Calculated properties

rhombohedral Ti-W compound Ti$_{2}$W$_{5}$ (R$\bar{3}$m) by r2SCAN => lattice parameter a 4.479 angstrom, unit-cell edge length c 19.15 angstrom
monoclinic cobalt nickel germanide (Co$_{3}$Ni$_{5}$Ge$_{8}$) (Pm), point defect In$_\text{Ge}$ (site 2 of 8), 1 in every 16 substituted by r2SCAN => lattice parameter a 7.982 angstrom, lattice parameter b 3.372 angstrom, unit-cell edge length c 7.964 angstrom, mean distance between the dopant and its 8 nearest neighbours 2.657 angstrom, volume change per atom 1.612 %
tetragonal Sr-Pd-Ga compound Sr$_{2}$PdGa$_{10}$ (I4/mmm), point defect Ba$_\text{Sr}$, 1 in every 4 substituted by r2SCAN => lattice parameter a 4.413 angstrom, unit-cell edge length c 26.99 angstrom, mean distance between the dopant and its 16 nearest neighbours 3.438 angstrom, volume change per atom 1.349 %
tetragonal lanthanum iridium rhodium arsenide (LaIrRhAs$_{2}$) (P4/nmm) by r2SCAN => lattice parameter a 4.358 angstrom, unit-cell edge length c 9.867 angstrom, D$_{calc}$ 10.35 g/cm³, average distance from each atom to its closest neighbor 2.638 angstrom, shortest interatomic contact 2.456 angstrom
orthorhombic Si$_{2}$GeSn (I2$_{1}$2$_{1}$2$_{1}$), point defect Pb$_\text{Si}$ (next to 2 Ge and 2 Si), 1 in every 16 substituted by r2SCAN => lattice parameter a 5.815 angstrom, lattice parameter b 5.816 angstrom, unit-cell edge length c 11.66 angstrom, mean distance between the dopant and its 4 nearest neighbours 2.657 angstrom, volume change per atom 2.406 %
chalcopyrite CuGaSe$_{2}$, point defect Ir$_\text{Ga}$, 1 in every 8 substituted by r2SCAN => lattice parameter a 5.630 angstrom, unit-cell edge length c 10.96 angstrom, mean distance between the dopant and its 4 nearest neighbours 2.397 angstrom, volume change per atom -0.461 %
Li5NBr2 (Immm), Se substituting for Br, 1 in 8 by r2SCAN => lattice parameter a 3.921 angstrom, lattice parameter b 5.999 angstrom, unit-cell edge length c 11.52 angstrom, mean distance between the dopant and its 6 nearest neighbours 2.549 angstrom, volume change per atom -1.336 %
Fe3Pt5 (P2/m), Al substituting for Fe (next to 2 Fe and 10 Pt), 1 in 12 by PBEsol => lattice parameter a 5.392 angstrom, lattice parameter b 3.822 angstrom, unit-cell edge length c 5.402 angstrom, mean distance between the dopant and its 12 nearest neighbours 2.713 angstrom, volume change per atom 0.290 %
triclinic LiInI$_{4}$O$_{12}$ (P$\bar{1}$) by HSE06+D3 => lattice parameter a 4.865 angstrom, lattice parameter b 6.494 angstrom, unit-cell edge length c 8.575 angstrom, D$_{calc}$ 5.055 g/cm³, average distance from each atom to its closest neighbor 1.833 angstrom, average interlayer spacing 8.541 angstrom
monoclinic cadmium mercury zinc telluride (Cd$_{2}$Hg$_{4}$ZnTe$_{7}$) (Cm) by r2SCAN => lattice parameter a 7.961 angstrom, lattice parameter b 13.79 angstrom, unit-cell edge length c 26.48 angstrom
Pb6S2Se3Te (P-3m1), Sn substituting for Pb (site 1 of 3), 1 in 24 by r2SCAN => lattice parameter a 4.361 angstrom, unit-cell edge length c 21.37 angstrom, mean distance between the dopant and its 6 nearest neighbours 3.006 angstrom, volume change per atom -0.004 %
orthorhombic Mo-Ir-Co compound MoIr$_{2}$Co (Cmcm) by r2SCAN => lattice parameter a 5.402 angstrom, lattice parameter b 9.295 angstrom, unit-cell edge length c 4.277 angstrom
hexagonal potassium copper selenide (KCuSe) (P6$_{3}$/mmc), point defect P$_\text{Se}$, 1 in every 8 substituted by r2SCAN => lattice parameter a 4.118 angstrom, unit-cell edge length c 9.789 angstrom, mean distance between the dopant and its 3 nearest neighbours 2.229 angstrom, volume change per atom -0.451 %
A15 Nb$_{3}$Au, point defect Lu$_\text{Nb}$, 1 in every 24 substituted by r2SCAN => lattice parameter a 5.236 angstrom, mean distance between the dopant and its 14 nearest neighbours 3.088 angstrom, volume change per atom 1.118 %
rhombohedral CdInSbSe (R3m) by HSE06 => lattice parameter a 4.518 angstrom, unit-cell edge length c 21.88 angstrom, D$_{calc}$ 5.513 g/cm³, average distance from each atom to its closest neighbor 2.711 angstrom, shortest interatomic contact 2.657 angstrom
Ga5AlN2As4 (Cm), C substituting for N (site 1 of 2), 1 in 6 by r2SCAN => lattice parameter a 16.20 angstrom, lattice parameter b 3.683 angstrom, unit-cell edge length c 7.575 angstrom, mean distance between the dopant and its 4 nearest neighbours 2.027 angstrom, volume change per atom -0.004 %
T′-La$_{4}$Ni$_{3}$O$_{8}$ by r2SCAN => lattice parameter a 3.930 angstrom, unit-cell edge length c 26.32 angstrom; vs experiment: a = 3.97, c = 26.092 Å (single crystal, 295 K, synchrotron single-crystal XRD)
NbMoAl6 (C2/m) by r2SCAN => lattice parameter a 9.229 angstrom, lattice parameter b 3.886 angstrom, unit-cell edge length c 7.499 angstrom
CaY3 (P63/mmc) by r2SCAN => lattice parameter a 7.431 angstrom, unit-cell edge length c 5.842 angstrom
zinc-blende CdS (F-43m) by r2SCAN => lattice parameter a 5.887 angstrom; vs experiment: a = 5.82 Å (cubic, X-ray diffraction)
ZrMoN2 (R-3), Sc substituting for Zr (site 2 of 2), 1 in 12 by r2SCAN => lattice parameter a 5.152 angstrom, unit-cell edge length c 17.34 angstrom, mean distance between the dopant and its 6 nearest neighbours 2.230 angstrom, volume change per atom -0.355 %
monoclinic Ga$_{4}$NP$_{3}$ (Cm), point defect Si$_\text{P}$ (site 6 of 6), 1 in every 12 substituted by r2SCAN => lattice parameter a 12.28 angstrom, lattice parameter b 3.666 angstrom, unit-cell edge length c 12.83 angstrom, mean distance between the dopant and its 4 nearest neighbours 2.372 angstrom, volume change per atom 0.439 %
tetragonal Pt-Ni-Zn compound Pt$_{2}$NiZn (P4/mmm), point defect Mn$_\text{Ni}$, 1 in every 8 substituted by PBEsol (remark: doubtful) => lattice parameter a 3.895 angstrom, unit-cell edge length c 3.541 angstrom, mean distance between the dopant and its 12 nearest neighbours 2.689 angstrom, volume change per atom 0.717 %
rhombohedral Al$_{6}$N$_{5}$P (R3) by HSE06 => lattice parameter a 5.590 angstrom, unit-cell edge length c 15.56 angstrom, D$_{calc}$ 3.111 g/cm³, average distance from each atom to its closest neighbor 1.934 angstrom, average distance d$_{avg}$ from Al to the 3 nearest atoms 1.920 angstrom